Calculated properties

Experiment gives unstrained LaBi2O4Cl (P21/c) a band gap of 2.79 eV (powder, optical absorption edge). We ran GW (G0W0@PBE) on LaBi2O4Cl [P4/mmm] (+2.25% shear strain between [110] and [001]) and found that its theoretical E_g is 1.92 eV. When Sr2HfNbO6 (strontium hafnium niobium oxide) [P4/mmm] is calculated with PBEsol, the V/N is 13.4 Å³/atom. Measurements on ZrO2 (Fm-3m) find a Young's modulus of 210 GPa (cubic), a C11 of 410 GPa (cubic, single crystal), a C12 of 110 GPa (cubic, single crystal, Y2O3-stabilised, 4-20 wt% Y2O3) and a C44 of 60 GPa (cubic, single crystal, Y2O3-stabilised, 4-20 wt% Y2O3). Measurements on ZrO2 (monoclinic, P21/c) find a shear modulus of 96 GPa (polycrystal, 298 K). We ran r2SCAN on fluorite ZrO2 and found that its Hill-averaged shear modulus G_H is 115.7 GPa, its isotropic Young's modulus in the Voigt–Reuss–Hill (VRH) scheme is 301.9 GPa, its second-order elastic constant C11 is 563.6 GPa, its second-order elastic constant C12 is 104.1 GPa and its second-order elastic constant C44 is 70.35 GPa. Experiment gives BaSi2 (orthorhombic, Pnma) a highest zone-centre phonon of 486 cm⁻¹ (film, Raman microscopy). We ran r2SCAN on EuGe2-type BaSi2 (remark: without LO-TO splitting) and found that its top zone-centre optical mode is 403 cm^-1. We ran HSE06+SOC on Si3Ge [P-4m2] and found that its theoretical lowest direct bandgap is 1.220 eV. When Cr4AlSnC2 (chromium aluminum tin carbide) [P-6m2] (+2.4% biaxial (0001) strain at constant perpendicular cell length) is calculated with PBE+D2, the total magnetic moment per atom is 0.38 μB/atom. We ran LDA on Ti3VAl2C2 (titanium vanadium aluminum carbide) [P3m1] ((0001) in-plane biaxial strain of -1%) and found that its theoretical E_g is 0.00 eV. We ran PBE on cubic PbZrO3 (remark: without LO-TO splitting) and found that its top zone-centre optical mode is 520 cm^-1. We ran PW91 on BaAg2O2 (barium silver oxide) [I4_1/amd] ((110) in-plane biaxial strain of +1%) and found that its V/N is 19.5 Å³/atom. When VWSe2Te2 [P3m1] is calculated with rev-vdW-DF2, the DOS within ~0.2 eV of E_F is 0.236 states/eV per atom, the electron spin polarization in an energy window around E_F is -39.98 % and the maximum local spin moment is 0.796 Bohr magnetons. We ran PBEsol on PtAgCuAl intermetallic [Pmmm] and found that its lowest zone-center optical phonon frequency (negative if imaginary) is 88.40 cm^-1. We ran vdW-DF2 on Ti3VB4 (titanium vanadium boride) [Pm] ((001) in-plane biaxial strain of +3%) and found that its V/N is 11.2 Å³/atom. When PtHg4 intermetallic [Im-3m] is calculated with PBEsol, the DOS within ~0.2 eV of E_F is 0.201 states/eV per atom, the direction-averaged Drude plasma frequency is 3.249 eV and the mean ρ_0 × λ over crystal directions is 31.54 10⁻¹⁶ Ω m². In the lab, unstrained SnSe (Fm-3m) shows a volume of 27.27 Å³/atom (diffraction). We ran PET-OMat-S (machine-learned potential) on rock-salt SnSe [Fm-3m] (+2.4% biaxial strain in the (110) plane) and found that its V/N is 28.6 Å³/atom. We ran PBE on TiIn intermetallic [P4/mmm] (uniaxially strained by +0.75% along [100]) and found that its V/N is 19.5 Å³/atom. We ran LDA on CoAl4 intermetallic [Ccce] and found that its DOS within ~0.2 eV of E_F is 0.663 states/eV per atom.